zincblende indium nitride
functional: LDA
average volume per atom: 15.0 Å^3/atom
measured: InN (P63mc): volume 15.39 Å³/atom (diffraction)

In3BN2As2 in Cm
functional: r²SCAN
average volume per atom: 18.1 Å^3/atom

BeNaAs in P4/nmm
functional: MACE-MPA-0 (machine-learned potential)
average volume per atom: 17.5 Å^3/atom
measured: BeNaAs (P63/mmc): volume 18.85 Å³/atom (diffraction)

Mg3CdO4 in Cmmm, at 15 GPa
functional: GGA-PBEsol
average volume per atom: 9.6 Å^3/atom

HfSn2GeN4 in Cm
functional: r2SCAN-L
average volume per atom: 15.5 Å^3/atom

Al2Ru in Fddd, (001) in-plane biaxial strain of -3%
functional: HSE
average volume per atom: 13.0 Å^3/atom

CsNO2 (cesium nitrite) in C2
functional: GGA-PBEsol
average volume per atom: 24.3 Å^3/atom

HfZrCu in P4/mmm
functional: BEEF-vdW
average volume per atom: 19.3 Å^3/atom